DFT results

Within r2SCAN, the (011) surface of Ta20Os7Au3 [Amm2] is found to have a surface energy of 2.63 J/m2.
Within r2SCAN, Y9C [R-3m] (remark: the magnetic order is undecided) is found to have a net magnetization of 0.35 Bohr magnetons per atom.
In2Sn2S5 [Pmc21] was studied in r2SCAN+rVV10, where its average volume per atom equals 23.7 Å³ per atom.
Th5Ir2Pt2Cd [P2/m] was studied in r2SCAN, where its heat of formation equals -0.96 eV/atom.
Within r2SCAN+rVV10, Bi2Ge2S5 [Pnma] is found to have a net magnetization of 0.00 Bohr magnetons per atom.
Within r2SCAN+rVV10, Ir2AsO5 [P2/m] is found to have a net magnetization of 0.00 Bohr magnetons per atom.
Within r2SCAN+rVV10, Fe2(S2)(SO4)2·22H2O [P-1] is found to have an average volume per atom of 8.6 Å³ per atom.
Within r2SCAN, fluorite-type PtAl2(211) surface is found to have a surface energy of 1.63 J/m2.
BiMoSbSe5 [P3] was studied in r2SCAN+rVV10, where its net magnetization equals 0.00 Bohr magnetons per atom.
BaMg2Sn [P4/nmm] was studied in r2SCAN, where its heat of formation equals -0.51 eV/atom.
Cr6PdGa4 [P4/mmm] was studied in r2SCAN (remark: the magnetic order is undecided), where its maximum local magnetic moment equals 2.68 μB, its saturation magnetization equals 0.03 T and its absolute value of the spin polarization at EF equals 4 %.
SiTeSe [P21/c] was studied in r2SCAN+rVV10, where its heat of formation equals -0.28 eV/atom.
Within r2SCAN, BaYO(BO3) [C2] is found to have a density ρ of 4.88 g/cm³, an energy relative to competing phases of 89 meV per atom and an E_coh of 6.63 eV/atom.
Within r2SCAN+rVV10, NiVTeS3 [P-1] is found to have an average volume per atom of 18.5 Å³ per atom.
Within r2SCAN+U, LiCuO2 [R-3m] is found to have an average volume per atom of 8.6 Å³ per atom.
Within r2SCAN, PtSO4 [Im-3m] is found to have a heat of formation of -0.86 eV/atom.
Within r2SCAN+rVV10, the (11-20) surface of Mg4TeSe3 [R3m] is found to have a surface energy of 0.55 J/m2.
Within r2SCAN+rVV10, CoO(OH) [Pnma] is found to have an average volume per atom of 7.1 Å³ per atom. Experiment gives CoO(OH) (P63/mmc) a volume of 7.77 Å³/atom (diffraction).
K3AsTeS3 [Pnma] was studied in HSE06, where its net magnetization equals 0.00 Bohr magnetons per atom.
Within r2SCAN, ZrTcBN [Cmcm] is found to have a net magnetization of 0.00 Bohr magnetons per atom.
Nb5Mn4Pd [C2] was studied in r2SCAN, where its bulk elastic modulus equals 145 GPa.
Within r2SCAN, Pd2CuHg(110) surface [P4/mmm] is found to have a surface energy of 1.19 J/m2.
Within r2SCAN, CaCdSe2 [P3m1] is found to have a density ρ of 4.65 g/cm³, an energy relative to competing phases of 61 meV per atom, an E_coh of 3.54 eV/atom and a density of states at the Fermi level of 0.12 per eV per atom.
Within r2SCAN, UTi(10-12) surface [P6/mmm] is found to have a work function φ of 3.32 eV.